First-principles data

PET-MAD-S 1.6 (machine-learned potential) gives TiVSi4 [F222] (remark: without LO-TO splitting) a highest Γ-point phonon frequency of 461 cm⁻¹.
DFT (PBEsol) gives Cu3In2AlO6 [C2/m, monoclinic] (remark: without LO-TO splitting) a highest Γ-point phonon frequency of 726 cm⁻¹.
DFT (PBEsol) gives CuAl2SiN4 [P-6m2, hexagonal] (remark: without LO-TO splitting) a highest Γ-point phonon frequency of 705 cm⁻¹.
DFT (PBEsol) gives Pb2CGe [R3m, rhombohedral] (remark: without LO-TO splitting) a highest Γ-point phonon frequency of 444 cm⁻¹.
DFT (PBE) gives ordered NiGe0.5Si0.5 [Pmn21, orthorhombic] (remark: without LO-TO splitting) a highest Γ-point phonon frequency of 378 cm⁻¹.
PBE+D3(BJ) gives BiSbSeTe2 [R3m, rhombohedral] (remark: without LO-TO splitting) a highest Γ-point phonon frequency of 170 cm⁻¹.
PET-OMat-S (machine-learned potential) predicts that TiTaGe2Si2 [F222, orthorhombic] (remark: without LO-TO splitting) has a highest Γ-point phonon frequency of 363 cm⁻¹.
PET-MAD-S 1.6 (machine-learned potential) gives Ge3C [P3m1, trigonal] (remark: without LO-TO splitting) a highest Γ-point phonon frequency of 620 cm⁻¹.
DFT (PBEsol) predicts that MnFePdSi [F-43m] (remark: without LO-TO splitting) has a highest Γ-point phonon frequency of 274 cm⁻¹.
DFT (PBEsol) predicts that Al2NP [R-3m] (remark: without LO-TO splitting) has a highest Γ-point phonon frequency of 491 cm⁻¹.
MACE-MPA-0+D3(BJ) (machine-learned potential) predicts that ordered InSe0.5S0.5 [Pmn21, orthorhombic] (remark: without LO-TO splitting) has a highest Γ-point phonon frequency of 288 cm⁻¹.
PET-MAD-S 1.6 (machine-learned potential) gives Ga3AlN3P [Cm, monoclinic] (remark: without LO-TO splitting) a highest Γ-point phonon frequency of 628 cm⁻¹.
DFT (PBE) gives IrCuAl4 [I422, tetragonal] (remark: without LO-TO splitting) a highest Γ-point phonon frequency of 337 cm⁻¹.
r2SCAN meta-GGA predicts that ordered YSc1.5Al0.5N3 [C2/m, monoclinic] (remark: without LO-TO splitting) has a highest Γ-point phonon frequency of 642 cm⁻¹.
PET-MAD-S 1.6 (machine-learned potential) predicts that CuInSe2 [R3m, rhombohedral] (remark: without LO-TO splitting) has a highest Γ-point phonon frequency of 238 cm⁻¹. As measured, CuInSe2 (I-42d) has a highest zone-centre phonon of 212 cm⁻¹ (unpolarised far-infrared reflectivity).
DFT (PBE) predicts that HgInAlO4 [R3m, rhombohedral] (remark: without LO-TO splitting) has a highest Γ-point phonon frequency of 647 cm⁻¹.
PET-OMat-S (machine-learned potential) predicts that Nb2VCN2 [I4/mmm] (remark: without LO-TO splitting) has a highest Γ-point phonon frequency of 777 cm⁻¹.
DFT (PBE) predicts that ordered HgSe0.4Te0.6 [C2, monoclinic] (remark: without LO-TO splitting) has a highest Γ-point phonon frequency of 151 cm⁻¹.
EAM (force field) gives CoAl3 [R-3m] (remark: without LO-TO splitting) a highest Γ-point phonon frequency of 363 cm⁻¹.
DFT (PBE) gives CdMnTe2 [Pmn21] (remark: not the ground state; without LO-TO splitting) a highest Γ-point phonon frequency of 183 cm⁻¹.
MACE-MPA-0 (machine-learned potential) gives Pd5PtGe3 [Amm2] (remark: without LO-TO splitting) a highest Γ-point phonon frequency of 232 cm⁻¹.
MACE-MPA-0 (machine-learned potential) gives WTiO4 [Pmn21] (remark: doubtful: it relaxed to a cell whose proportions differ from the given one's by over 8%; without LO-TO splitting) a highest Γ-point phonon frequency of 679 cm⁻¹.
DFT (PBEsol) gives ordered Si1.5Ge0.5C [Cc, monoclinic] (remark: without LO-TO splitting) a highest Γ-point phonon frequency of 759 cm⁻¹.
PET-MAD-S 1.6 (machine-learned potential) gives Cs2NF [Imm2] (remark: without LO-TO splitting) a highest Γ-point phonon frequency of 240 cm⁻¹.
DFT (PBEsol) gives MgCd2PAs [P3m1, trigonal] (remark: without LO-TO splitting) a highest Γ-point phonon frequency of 218 cm⁻¹.
DFT (PBEsol) predicts that YSc2InN4 [I4/mmm, tetragonal] (remark: without LO-TO splitting) has a highest Γ-point phonon frequency of 538 cm⁻¹.
PET-OMat-S (machine-learned potential) gives HfCoNiSi2 [I-4m2, tetragonal] (remark: without LO-TO splitting) a highest Γ-point phonon frequency of 508 cm⁻¹.
PET-OMat-S (machine-learned potential) predicts that HfVO4 [P21/c, monoclinic] (remark: without LO-TO splitting) has a highest Γ-point phonon frequency of 767 cm⁻¹.
MACE-MPA-0 (machine-learned potential) predicts that YNbO4 [P21, monoclinic] (remark: without LO-TO splitting) has a highest Γ-point phonon frequency of 721 cm⁻¹. In the lab, YNbO4 (M fergusonite (monoclinic), C2/c) shows a highest zone-centre phonon of 832 cm⁻¹ (Raman-active modes only, Raman spectroscopy).
MACE-MPA-0 (machine-learned potential) predicts that CoAgAl [P3m1, trigonal] (remark: without LO-TO splitting) has a highest Γ-point phonon frequency of 235 cm⁻¹.
MACE-MPA-0 (machine-learned potential) predicts that SrPd2BiP [I4mm, tetragonal] (remark: without LO-TO splitting) has a highest Γ-point phonon frequency of 216 cm⁻¹.
DFT (PBE) predicts that HfTiC [Cmmm] (remark: without LO-TO splitting) has a highest Γ-point phonon frequency of 643 cm⁻¹.